| Compound | Space group | Case | experiment | Method | Remark | Result |
|---|---|---|---|---|---|---|
| CaMg2Bi2 | P-3m1, No. 164 | - | volume = 29.57 Å³/atom (173 K, diffraction) | GGA-PBEsol | - | volume 29.5 Å³/atom |
| ordered W0.25Mo0.75SSe | P3m1, No. 156 | - | - | r2SCAN+D3(BJ) | - | lattice constant a 3.234 Å; lattice constant c 25.35 Å |
| ordered Sn0.5Ge0.5S0.5Se0.5 | Pm, No. 6 | atomically thin sheet, 1L | - | HSE06@PBE | doubtful | ionization energy 5.23 eV |
| chalcopyrite-type zinc silicon phosphide | - | - | formation enthalpy = -123.9 kJ/mol | TPSS | doubtful: it includes the strain energy of another functional's geometry | formation energy -0.31 eV/atom |
| Sn3GeS5Se3 | - | sheet | - | GGA-PBEsol | - | mean distance to the nearest neighbour 2.537 Å; height between the outermost atoms 3.351 Å; lattice constant a 3.646 Å; lattice constant b 12.59 Å; mean distance from Sn to its 6 nearest neighbours 2.613 Å; mean distance from Ge to its 6 nearest neighbours 2.485 Å |
| InGa2Al2As5 | R3m | (11-20) surface, 6.2 Å film | - | r²SCAN | - | ionization energy 5.38 eV |
| InSbTe3 | - | sheet | - | r²SCAN | doubtful | ionization energy 4.92 eV |
| ZrNb2CN2 | Immm | - | - | GGA-PBEsol | - | bulk modulus 291 GPa |
| Sn2SeTe | R-3m | neutral Se vacancy, 28-atom cell, from the pure elements | - | GGA-PBEsol | doubtful | formation energy 1.95 eV |
| Hf2ZrC2N | P3m1 | neutral Zr-on-Hf antisite (next to 3 C and 3 N), under +2.4% of biaxial strain in the (0001) plane, 24-atom cell, from the pure elements | - | PET-MAD-S 1.6 (machine-learned potential) | - | formation energy 0.01 eV |
| MoGeSi(110) | I4mm, No. 107 | film thickness 11.5 Å | - | revPBE | - | work function 4.15 eV |
| ordered Mg0.8Zn0.2O | R-3m, No. 166 | Cu on the Zn site (Cu_Zn), 1 of 4 replaced | - | r²SCAN | - | net spin moment of the cell 1 μB; largest spin moment on one atom 0.679 μB |